Calculated properties

Compound & Symmetry & Case & Functional & Result & measured \\
\hline
V5O6 & P-1 & (1-10) surface & r²SCAN & ionisation energy 2.7 eV & - \\
Li3CaAgSeI4 & P3m1 & - & r²SCAN & rigidity modulus 7 GPa; E-modulus 20 GPa & - \\
Ca2MgP2 & Cmc21 & - & r²SCAN & mass density 2.35 g/cc; decomposition energy (negative if stable) -9 meV/atom; E_coh 3.78 eV atom⁻¹ & - \\
Be₄CuN₃ & R-3m & - & HSE & calculated minimum vertical gap between the valence and conduction bands 2.25 eV & - \\
Fe2PdSb6 & Pnnm & - & r2SCAN+rVV10 & formation energy per atom -0.1 eV atom⁻¹ & - \\
ZnCu₂As₂ & I4/mmm & - & r2SCAN+rVV10 & magnetic moment 0.0 μ_B/atom & - \\
Ge₂Se₅ & C222₁ & - & r2SCAN+rVV10 & volume per atom 28 A^3/atom & - \\
GaBeCuSe₃ & Cm & - & r²SCAN & rigidity modulus 38 GPa; E-modulus 97 GPa & - \\
Fe₅N & C2/c & - & r²SCAN & mass density 7.35 g/cc; decomposition energy (negative if stable) 41 meV/atom; E_coh 4.72 eV atom⁻¹; N(EF) 0.45 per eV per atom & - \\
Bi₂AcNa₂KSe₆ & C2/m & light: 520, lifetime: 1, gap: HSE06, bands: semilocal & AMSET (on r2SCAN's bands) & μn in the cell 4.7 cm²/(V s); hole mobility (μh) of the cell's absorber 4.2 cm²/(V s) & - \\
MgAuInSe2 & P3m1 & - & r2SCAN+rVV10 & volume per atom 29 A^3/atom & - \\
Sn₂Pd₆Ge & Pnma & - & r²SCAN & volume per atom 16 A^3/atom & - \\
SrP & P-62m & - & r2SCAN+rVV10 & formation energy per atom -1.3 eV atom⁻¹ & - \\
Fe₄NbZr & F-43m & (211)-oriented surface & r2SCAN+rVV10 & surface energy γ 2.9 J m⁻² & - \\
AlV₇Ti₄ & P-3m1 & - & r²SCAN & magnetic moment 0.0 μ_B/atom & - \\
Mn₄Cu₃Li₅O₁₂ & C2/m & - & r2SCAN+U & compression modulus 129 GPa & - \\
V₂AlO₄ & P2₁2₁2₁ & - & r2SCAN+U & rigidity modulus 83 GPa; E-modulus 214 GPa & - \\
Ga₂InLaO₆ & Pbca & - & r²SCAN & magnetic moment 0.0 μ_B/atom & - \\
CaNa₄TeI₄ & I4/mmm & - & r²SCAN & volume per atom 33 A^3/atom & - \\
NiLa₂Ba₂As₄ & P2₁/m & - & r²SCAN & magnetic moment 0.0 μ_B/atom & - \\
AgSbSe₂ & R-3m & - & r2SCAN+D4 & magnetic moment 0.0 μ_B/atom & - \\
V₂Co₂O₇ & Fdd2 & - & r2SCAN+U & volume per atom 13 A^3/atom & V2Co2O7 (P21/c): volume = 11.71 Å³/atom (diffraction) \\
Al₇Co₂Fe₅ & C2/m & - & r²SCAN & rigidity modulus 84 GPa; E-modulus 207 GPa & - \\
Li2Ti2VN5 & Ama2 & - & r²SCAN & magnetic moment 0.0 μ_B/atom & - \\
Co₂CuSe₃ & Cmcm & - & r2SCAN+rVV10 & highest magnetic moment on any atom 1.59 Bohr magnetons; magnetization 0.00 T; magnitude of the spin polarisation P at the Fermi energy 0.00 %; energy by which FM order is favored over the best competing order -63 meV per magnetic atom & - \\
K₃Mg₄Ga₄(NO)F₂₄·H₂O & P1 & (1-10)-oriented surface & r²SCAN & surface energy γ 0.6 J m⁻² & - \\
Mg₂Gd₂O₅ & P-1 & - & r²SCAN & volume per atom 13 A^3/atom & - \\
CuPbO₂ & Imma & - & r2SCAN+U & compression modulus 95 GPa & - \\
Ni3Cu13 & Amm2 & - & derived from VASP (r2SCAN) and from the RPA on formation and cohesion (on r2SCAN's orbitals) & formation energy difference (RPA − DFT) -0.01 eV atom⁻¹ & - \\
Mo₅O₁₄Cl₂ & P2₁ & - & r2SCAN+rVV10 & formation energy per atom -2.0 eV atom⁻¹ & - \\
RhFe₂ & Pmma & - & r²SCAN & mass density 9.23 g/cc; decomposition energy (negative if stable) -3 meV/atom; E_coh 5.12 eV atom⁻¹; N(EF) 0.22 per eV per atom & - \\
ordered W₀.₅Mo₀.₅N₂ & Pmmn & - & r²SCAN & formation energy per atom -0.4 eV atom⁻¹ & - \\